delta-WC: calculated and measured properties

Cohesive energy: calculated: r2SCAN 7.97 eV/atom; PBE 8.27 eV/atom; RPA, on the r2SCAN structure 7.99 eV/atom; r2SCAN+rVV10 8.26 eV/atom | measured: 376 kcal/mol, or 8.15 eV per atom; 8.31 eV per atom (hexagonal, atomization energy from thermochemical data at 298 K)
Bulk modulus: calculated: rev-vdW-DF2 394 GPa; optB86b-vdW 396 GPa; r2SCAN 404 GPa; PBE0 429 GPa; PBEsol 410 GPa; the RPA on the bulk modulus (on r2SCAN's orbitals) 404 GPa; r2SCAN0 439 GPa; vdW-DF-cx 404 GPa; LAK 395 GPa; HISS 451.2 GPa; LDA 425 GPa; MACE-MPA-0 (machine-learned potential) 496.3 GPa; HSE06 426.4 GPa; r2SCAN+D4 410 GPa | measured: 384 GPa (WC-type (Bh), given as compressive modulus); 397 GPa (powder, synchrotron XRD in a diamond anvil cell)
Lattice constant c: calculated: PBE0 2.828 Å; r2SCANh 2.83 Å; r2SCAN+rVV10 2.833 Å; r2SCAN 2.836 Å; HSE06 2.825 Å; LDA 2.812 Å; PBE 2.848 Å; PBE+D3 2.832 Å; BLYP 2.872 Å; MS2 2.83 Å; HSEsol 2.815 Å; r2SCAN0 2.822 Å; revPBE+D3 2.827 Å; PBEsol 2.828 Å | measured: 2.828 Å (WC type); 2.839 Å (δ-WC, hexagonal, 298 K); 2.838 Å (hexagonal, X-ray diffraction); 2.839 Å (α, hexagonal)